{"formula": "InZnEu", "sg": "Imm2", "case": "+0.8% biaxial strain in the (001) plane", "xc": "HSE06", "magnetic moment [μ_B/atom]": 2.40, "experiment": "unstrained InZnEu (alloy, Imma): saturation moment per atom = 2.333 μB (in a saturating field, 5 K, magnetisation)"}